SevenNet-l3i5 (machine-learned potential) predicts that zircon-type bismuth vanadium tetraoxide has a volume per atom of 15 A^3/atom. Experiment gives it a volume of 14.63 Å³/atom (diffraction).

PET-MAD-S 1.6 (machine-learned potential) predicts that trigonal Zr3MoIn2C2 (P3m1) has a volume per atom of 17 A^3/atom.

LDA predicts that V3Cu (Pm-3n) (remark: doubtful) has a volume per atom of 12 A^3/atom.

r2SCAN+rVV10+SOC predicts that trigonal PtCu2 (P-3m1) has a volume per atom of 13 A^3/atom.

r2SCAN gives trigonal SnGe2 (P-3m1) (under biaxial strain of +1% in the (0001) plane) a volume per atom of 27 A^3/atom.

r2SCAN gives rhombohedral LaPdNiZn (R3m) a volume per atom of 19 A^3/atom.

PBEsol predicts that orthorhombic magnesium telluride (Cmc21) has a volume per atom of 33 A^3/atom. When MgTe (P63mc) is measured, the volume is 33.00 Å³/atom (diffraction).

r2SCAN predicts that orthorhombic Ag2HgSiSe4 (Pmn21) has a volume per atom of 26 A^3/atom.

SCAN predicts that Al2PAs (R3m) (+2.25% biaxial strain in the (0001) plane) has a volume per atom of 22 A^3/atom.

MACE-MPA-0 (machine-learned potential) predicts that tetragonal CaPd2GeSi (I4mm) has a volume per atom of 18 A^3/atom.

r2SCAN gives In2GaSb3 (I-4m2) a volume per atom of 33 A^3/atom.

optB88-vdW gives tetragonal Ba2Ag2SeTeF2 (P4mm) a volume per atom of 24 A^3/atom.